Simulation summary

PET-OMat-S (machine-learned potential) gives tetragonal yttrium disilicide a mean atomic volume of 19.3 A^3/atom. Experimentally, YSi2 (P6/mmm) has a volume of 17.71 Å³/atom (diffraction).

optPBE-vdW gives trigonal Cs2La2TeSe3 [P3m1] a mean atomic volume of 38.4 A^3/atom.

PET-OMAD-S (machine-learned potential) gives tetragonal CaLiSb2 [I4/mmm] (remark: doubtful: it relaxed to a cell whose proportions differ from the given one's by over 8%) a mean atomic volume of 25.4 A^3/atom.

GGA-PBEsol gives triclinic Mg4Pb4Te3SSe4 [P1] a mean atomic volume of 25.9 A^3/atom.

r²SCAN predicts that cubic In7Te [Fm-3m] (uniaxial strain ε = +0.75% along [110]) (remark: doubtful: the k-mesh, or the interpolation on it, may be too coarse) has a mean atomic volume of 27.8 A^3/atom.

HSE gives Rb2CdGeSe4 [I-4] (I-4 order with 33% unlike pairs) a mean atomic volume of 34.5 A^3/atom.

r²SCAN gives cubic CaInF6 [Fm-3m] ((001) biaxial strain, ε = +1.5%) a mean atomic volume of 20.7 A^3/atom.

MS0 predicts that hexagonal neptunium trichloride (NpCl3) [P63/m] has a mean atomic volume of 25.1 A^3/atom. Experiment gives it a volume of 25.36 Å³/atom (diffraction).

GGA-PBEsol predicts that monoclinic HfZrMo4O16 [C2] (under 10 GPa pressure) has a mean atomic volume of 11.7 A^3/atom.

GGA-PBEsol gives orthorhombic titanium monoselenide (TiSe) [Pnma] a mean atomic volume of 16.8 A^3/atom. Experimentally, it has a volume of 17.56 Å³/atom (diffraction).

r²SCAN predicts that sigma-phase Ta2Al ((110) biaxial strain, ε = +3.6%) has a mean atomic volume of 17.8 A^3/atom.

GFN1-xTB (tight binding) gives trigonal In5AlP4As2 [P3m1] a mean atomic volume of 25.9 A^3/atom.

GGA-PBEsol gives B20 CrGe [P213] a mean atomic volume of 13.0 A^3/atom.

GGA-PBEsol predicts that rock-salt cadmium sulphide has a mean atomic volume of 19.7 A^3/atom. As measured, CdS (F-43m) has a volume of 24.81 Å³/atom (diffraction).

EAM (force field) gives tetragonal Fe7Co5PtNi [P4mm] (under 5 GPa pressure) a mean atomic volume of 11.2 A^3/atom.

PET-OMat-S (machine-learned potential) gives tetragonal Al2Co5Ni [I4/mmm] a mean atomic volume of 11.4 A^3/atom.

GGA-PBEsol predicts that tetragonal AgCu2I4 [P-42m] ((110) biaxial strain, ε = -1%) has a mean atomic volume of 30.7 A^3/atom.

r²SCAN predicts that cubic CuMn2Se4 [Fd-3m] (moments aligned in the same direction) (remark: doubtful) has a mean atomic volume of 20.4 A^3/atom.

GGA-PBEsol predicts that orthorhombic Hf2C3 [Cmcm] has a mean atomic volume of 11.0 A^3/atom.

SevenNet-l3i5 (machine-learned potential) predicts that monoclinic PdNi4 [C2/m] has a mean atomic volume of 11.9 A^3/atom.

LDA predicts that orthorhombic La4Pt3Au [Pmm2] has a mean atomic volume of 24.3 A^3/atom.

GGA-PBEsol gives tetragonal CrRh4CoAl2 [P4/mmm] a mean atomic volume of 13.0 A^3/atom.

r²SCAN predicts that rhombohedral Mn4Co8Ge3Si [R-3m] has a mean atomic volume of 11.3 A^3/atom.

r²SCAN gives tetragonal NbAg3 [P4/nmm] (uniaxial strain ε = -1% along [001]) a mean atomic volume of 17.3 A^3/atom.

PET-OMAD-S+D3(BJ) (machine-learned potential) predicts that CBrN [I4mm] (at 2 GPa) has a mean atomic volume of 20.6 A^3/atom.

HSE06+D3 predicts that trigonal Ga2TeSe [P-3m1] (P-3m1 configuration, 0% heteroatomic pairs) has a mean atomic volume of 27.8 A^3/atom.

PET-OMat-S (machine-learned potential) gives Cu2InBSe4 [C2] a mean atomic volume of 21.1 A^3/atom.

PET-OMAD-S (machine-learned potential) predicts that ReSnTeS2Se [Cm] (-1.5% biaxial strain in the (010) plane) has a mean atomic volume of 23.0 A^3/atom.

PET-MAD-S 1.6 (machine-learned potential) gives Na2Se5 [C2/m] a mean atomic volume of 25.2 A^3/atom.

PET-OMat-S (machine-learned potential) predicts that tetragonal V2RhPd [P4/mmm] has a mean atomic volume of 13.9 A^3/atom.

r2SCAN+D3(BJ) gives perfluoronaphthalene (C10F8) (under 1 GPa pressure) a mean atomic volume of 11.2 A^3/atom. As measured, C10F8 (P21/c) at ambient pressure has a volume of 11.76 Å³/atom (100 K, diffraction).

LDA gives cubic Sc3InN4 [Pm-3m] ((001) biaxial strain, ε = -1%) a mean atomic volume of 11.1 A^3/atom.